When MoSTe (No. 8) (uniaxially strained by -1.5% along [010]) is calculated with PET-OMat-S+D3(BJ) (machine-learned potential), the atomic volume is 20.9 Å³ per atom.

In the lab, NaInO2 (R-3m) shows a band gap of 3.9 eV (powder). We ran HSE on sodium indate (No. 160) and found that its calculated energy gap is 3.43 eV.

Experiment gives unstrained InTe (Fm-3m) a volume of 29.22 Å³/atom (diffraction). When indium monotelluride (No. 160) ((0001) biaxial strain, ε = -4.5%) is calculated with PET-MAD-S 1.6+D3(BJ) (machine-learned potential), the atomic volume is 33.1 Å³ per atom.

We ran GGA-PBEsol on TaAsO5 (No. 129) (uniaxially strained by -2.4% along [110]) and found that its strain-induced change in total energy is 3.455 meV/atom and its longitudinal stress in uniaxial tension (+) or compression (−) is -3.540 GPa.

When tungsten dinitride (No. 187) ((10-10) biaxial strain, ε = -2.4%) is calculated with r2SCAN+SOC, the strain-induced change in total energy is 31.25 meV/atom and the half-trace of the in-plane stress tensor (compression negative) is -23.02 GPa.

When BiPdEr (No. 216) is calculated with r²SCAN, the atomic volume is 24.7 Å³ per atom.

We ran r2SCAN+rVV10+SOC on Rh3AsP (No. 24) ((100) biaxial strain, ε = +2.4%) and found that its atomic volume is 14.8 Å³ per atom.

We ran SOGGA11 on BiCa2Br (No. 166) (uniaxially strained by +2% along [0001]) and found that its strain-induced change in total energy is 0.726 meV/atom and its longitudinal stress in uniaxial tension (+) or compression (−) is 0.535 GPa.

We ran LDA on half-Heusler GaPtTa and found that its calculated energy gap is 0.95 eV.

When MgZn2S2Te (Imm2) is calculated with PET-MAD-S 1.6 (machine-learned potential), the K0 is 58 GPa.

Measurements on CaF2 (Fm-3m) find a band gap of 12.0 eV. When cubic calcium fluoride is calculated with HSE, the calculated energy gap is 9.40 eV.

When Pd2CaSrO6 (No. 38) is calculated with SevenNet-l3i5+D3(BJ) (machine-learned potential), the atomic volume is 11.9 Å³ per atom.

We ran AM05 on Cu4SiGeTe6 (No. 8) (remark: doubtful: it includes the strain energy of another functional's geometry) and found that its ΔHf is -0.06 eV per atom.

When HgCs2Po2 (No. 12) (uniaxially strained by +1.5% along [001]) is calculated with GGA-PBEsol, the unit-cell parameter a is 16.89 Å, the b is 5.794 Å, the cell length c is 5.358 Å, the ρ_calc is 5.710 g cm⁻³, the average nearest-neighbor distance is 3.208 Å and the minimum first-shell coordination distance d_min of Po is 2.715 Å.

We ran r²SCAN on AlB2-type ScB2 (P6/mmm) and found that its ρλ product along [001] is 12.13 10⁻¹⁶ Ω m².

When GaIn2AsSb2 (No. 115) is calculated with AM05, the ΔHf is -0.13 eV per atom.